BeTi (space group Pm-3m, cubic) by GGA-PBEsol (remark: without LO-TO splitting) -> highest phonon wavenumber at q = 0 (without LO–TO splitting) 490 cm⁻¹
KYS<sub>2</sub> (space group R-3m, rhombohedral) by GGA-PBE -> V/N 26 Å³/atom; vs experiment: volume 25.54 Å³/atom (293 K, diffraction)
WO3 (space group P4/nmm) by HSE06 hybrid DFT -> calculated energy gap 1.7 eV; vs experiment: WO3 (P21/c): band gap 2.75 eV (crystalline)
CuAu-I-type GaSb<sub>0.5</sub>As<sub>0.5</sub> by SevenNet-l3i5+D3(BJ) (machine-learned potential) -> V/N 26 Å³/atom
Al<sub>2</sub>NP (space group R3m, rhombohedral), strained +2.25% in shear between [0001] and [1-100] by PBE+D3(BJ) (remark: without LO-TO splitting) -> highest phonon wavenumber at q = 0 (without LO–TO splitting) 646 cm⁻¹
antiperovskite La<sub>3</sub>PbC by GGA-PBEsol -> V/N 28 Å³/atom
PbZrO3 (space group P4mm), -0.75% biaxial strain in the (001) plane by HSE06@PBE -> calculated energy gap 3.2 eV
Sc<sub>2</sub>ZnO<sub>4</sub> spinel by MACE-MPA-0 (machine-learned potential) -> minimum optical phonon frequency ω<sub>min</sub> at the Γ point (imaginary modes negative) 109.2 cm⁻¹
Ni<sub>2</sub>PdSn (space group F-43m, cubic) by revPBE -> enthalpy of formation -0.2 eV/atom
TiRu<sub>2</sub>Al (space group P4/mmm, tetragonal) by GGA-PBEsol -> enthalpy of formation -0.7 eV/atom
HfTaC<sub>2</sub> (space group P4/mmm, tetragonal) by GGA-PBEsol -> electronic density of states near the Fermi level (within about 0.2 eV) 0.268 states/eV per atom, avg. Fermi velocity v<sub>F</sub> 8.022 10⁵ m/s, G<sub>H</sub> 217.3 GPa, VRH Young's modulus 525.4 GPa, single-crystal elastic constant C11 575.5 GPa, single-crystal elastic constant C12 204.6 GPa; vs experiment: HfTaC2 (alloy, Fm-3m): Young's modulus 523.8 GPa
In4P2NSb (space group R3m) by r²SCAN+rVV10 -> electronic density of states near the Fermi level (within about 0.2 eV) 0.109 states/eV per atom
TaNbVN<sub>3</sub> (space group P-6m2, hexagonal), P-6m2 site ordering, fraction of unlike pairs = 0% by RPBE (remark: doubtful: it includes the strain energy of another functional's geometry) -> enthalpy of formation -1.1 eV/atom
RuIr (space group C2/m, monoclinic) by SCAN -> calculated energy gap 0.0 eV
antifluorite Mg<sub>2</sub>Pb, +2% [110] uniaxial strain by GGA-PBE -> electronic density of states near the Fermi level (within about 0.2 eV) 0.123 states/eV per atom, strain energy per atom 1.570 meV/atom, uniaxial stress σ (positive in tension) 0.896 GPa
VSn<sub>2</sub>S<sub>6</sub> (space group P-3m1, trigonal), -3% [11-20] uniaxial strain by PBE+D3(BJ) -> V/N 20 Å³/atom
ordered Mg<sub>0.5</sub>Zn<sub>0.5</sub>S<sub>0.5</sub>Se<sub>0.5</sub> (space group R3m, rhombohedral) by PET-OMAD-S (machine-learned potential) -> enthalpy of formation -1.0 eV/atom
ordered GeZr<sub>0.5</sub>Ti<sub>0.5</sub>O<sub>3</sub> (space group I4mm, tetragonal) by r2SCAN meta-GGA -> electron effective mass m* 0.43 m₀
K<sub>3</sub>LuI<sub>6</sub> (space group Fm-3m, cubic) by GGA-PBEsol -> electron effective mass m* 0.37 m₀
beta-HgS (space group F-43m, cubic) by r²SCAN+D4 -> calculated energy gap 0.0 eV; vs experiment: HgS (F-43m): optical gap 0.54 eV (film, absorption edge from transmission and reflection)
MnP-type NiSi (space group Pnma), -2% biaxial strain in the (010) plane by DFT-LDA -> V/N 11 Å³/atom; vs experiment: unstrained NiSi (Pnma): volume 12.15 Å³/atom (diffraction)
Pb<sub>2</sub>ZrSnO<sub>6</sub> (space group R3m, rhombohedral), ε<sub>biax</sub> = +1.6% in the (0001) plane, all other strains zero by PBE0@PBE (remark: doubtful: the step to a band edge, which was taken from another method's bands, may not hold here) -> calculated energy gap 5.1 eV
Li<sub>4</sub>NCl (space group R-3m, rhombohedral) by GW (G0W0 from PBE) -> calculated energy gap 3.0 eV
BaMnSb<sub>2</sub> (space group I4/mmm, tetragonal), +1.5% [110] uniaxial strain by GGA-PBEsol -> max. atomic spin moment m<sub>s</sub> 3.633 Bohr magnetons, strain energy per atom 1.462 meV/atom, uniaxial stress σ (positive in tension) 1.081 GPa; vs experiment: BaMnSb2 (I4/mmm): ordered moment 3.95 μB (for Mn, at 4 K, by neutron diffraction, on a single crystal)
HfGeO<sub>4</sub> (space group Cmmm, orthorhombic) by GGA-PBEsol -> ε(0) 20
LiMn<sub>4</sub>Fe<sub>3</sub>O<sub>12</sub> (space group Im-3, cubic) by PBE+U -> lattice constant a 7.416 Å
ordered Ba<sub>0.5</sub>Ca<sub>0.5</sub>SnO<sub>3</sub> (space group P4/mmm, tetragonal), biaxially strained by -0.8% in the (001) plane by MACE-MPA-0 (machine-learned potential) -> strain energy per atom 1.749 meV/atom, mean biaxial stress (tension positive) -2.548 GPa
ordered Cd<sub>0.5</sub>Zn<sub>0.5</sub>Te (space group P3m1, trigonal) by GGA-PBE -> m<sub>h</sub>* (harmonic average over directions) 0.182 m₀
zinc-blende ZnS (space group F-43m, cubic), biaxially strained by -0.75% in the (110) plane by GGA-PBEsol -> calculated E<sub>g</sub> (direct) 2.096 eV; vs experiment: unstrained ZnS (zincblende, F-43m): band gap 3.8 eV (direct)
SnSi<sub>5</sub>Ge<sub>6</sub> (space group P3m1, trigonal) by PET-OMat-S (machine-learned potential) (remark: without LO-TO splitting) -> highest phonon wavenumber at q = 0 (without LO–TO splitting) 392 cm⁻¹
ordered Cs<sub>0.5</sub>Na<sub>0.5</sub>F (space group R-3m, rhombohedral) by GGA-PBE (remark: doubtful) -> m<sub>h</sub>* (harmonic average over directions) 2.250 m₀
Bi2Te3-type In<sub>2</sub>Te<sub>3</sub> by LDA (VWN) -> calculated energy gap 0.0 eV; vs experiment: In2Te3 (α, F-43m): band gap 1.1 eV (298 K)